[PBE] Zn2SeS (P-4m2): computed widest gap near the Fermi level = 1.478 eV, computed gap between filled and empty levels = 1.478 eV
[LDA] Nb2CN (R-3m, rhombohedral), Zr at the Nb position (Zr(Nb)), 1 in 14: substitution energy = -1.17 eV
[LDA] InAlSbAs (P3m1, trigonal), Cd at the In position (Cd(In)) (next to 3 As and 1 Sb), 1 in 9 (remark: doubtful: it includes the strain energy of another functional's geometry): substitution energy = 0.23 eV
[MACE-MPA-0 (machine-learned potential)] Ni2Cu3Ag (Amm2, orthorhombic): energy of formation = 0.10 eV per atom
[PBE] Tl2PbSnTe4, slab cut parallel to the (100) plane, about 7 Å thick ({0001} on the underlying hexagonal axes), with Cs for the outermost Tl: density of states within about 0.2 eV of the Fermi level = 0.652 states/eV per atom
[r²SCAN] ScAlN2 (R3m, rhombohedral), (11-20) surface, 9.8 Å film: surface energy = 1.52 J/m²
[PBE] Sr3Nb2TiO9 (P-3m1, trigonal), neutral vacancy on the Nb sublattice (V(Nb)), 30-atom cell: density of states within about 0.4 eV of the Fermi level = 0.200 states/eV per atom
[PBEsol] BaAlSi (P-6m2, hexagonal), (11-20) surface, 6.4 Å film (remark: doubtful): density of states within about 0.2 eV of the Fermi level = 0.429 states/eV per atom
[PBEsol] zinc-blende BP (F-43m): lattice constant a = 4.521 Å, density = 3.004 g/cm³, mean distance to the nearest neighbour = 1.957 Å, shortest distance between two atoms = 1.957 Å [experiment: a = 4.538 Å (zinc blende, single crystal, 100 K, single-crystal XRD), density = 2.97 g/cm³ (cubic, theoretical density)]
[PET-OMat-S (machine-learned potential)] Ag4AuBi (C2, monoclinic): shear modulus (Hill average) = 16.87 GPa, Young's modulus (Hill average) = 47.13 GPa, highest zone-centre vibration of the computed cell = 131.3 cm⁻¹, energy of mixing from Au5Bi and Ag5Bi in the R32 structure = -20.91 meV/atom
[PBE] NiAs-type TiS, (10-10) surface, 5.5 Å film: density of states within about 0.2 eV of the Fermi level = 0.651 states/eV per atom
[PBEsol] TaGeSi (P3_212, trigonal), (0001) surface, 8.9 Å film: density of states within about 0.2 eV of the Fermi level = 0.701 states/eV per atom
[MACE-MPA-0+D3(BJ) (machine-learned potential)] In3Ga3Se5Te (Cm, monoclinic): volume = 28.0 Å³ per atom
[rev-vdW-DF2] WTiSe2Te2 (P3m1, trigonal), neutral W-on-Ti antisite (W(Ti)), 24-atom cell: mean outward shift of the defect site's first shell of neighbours = -0.013 Å, largest shift of a host atom = 0.052 Å
[r²SCAN] In3Al3N4P2 (P3m1, trigonal), Ge at the Al position (Ge(Al)) (next to 3 N), 16.7% Ge: lattice constant a = 3.552 Å, lattice constant c = 17.79 Å, mean distance from the doped site to its 3 nearest neighbours = 2.107 Å, change in volume per atom = 1.407 %
[PBEsol] CdZnS2 (P3m1, trigonal), (11-20) surface, 3.9 Å film: ionization potential = 6.26 eV
[HSE06+D3(BJ)] NaCl-type RbBr: computed widest gap near the Fermi level = 5.461 eV, computed gap between filled and empty levels = 5.461 eV [experiment: band gap = 7.4 eV (rocksalt)]
[r²SCAN] rock-salt YN (Fm-3m), Zr substituting for Y, 25% Zr: lattice constant a = 4.806 Å, mean distance from the doped site to its 6 nearest neighbours = 2.403 Å, change in volume per atom = -5.421 %
[PBE+D3(BJ)] ZrTiBr2 (P3m1, trigonal), two-dimensional crystal, 1 layer: density of states within about 0.2 eV of the Fermi level = 0.599 states/eV per atom
[r2SCAN+rVV10] AlBNP (P-6m2, hexagonal), C at the N position (C(N)), 1 in 12 (remark: doubtful: it includes the strain energy of another functional's geometry): substitution energy = 4.12 eV
[PBE] InTe (Fm-3m): volume = 31.1 Å³ per atom [experiment: volume = 29.22 Å³/atom (diffraction)]
[PBEsol] CuPt-ordered Ga2PAs, neutral As-on-P antisite (As(P)), 28-atom cell, from the pure elements: defect formation energy = 0.15 eV
[PBE+D3(BJ)] TaNbS4 (P63/mmc): lattice constant a = 3.312 Å, lattice constant c = 23.02 Å
[r²SCAN] MnSn2 (I4/mcm, tetragonal), (101) surface, 8.2 Å film: net moment = 1.00 μB per atom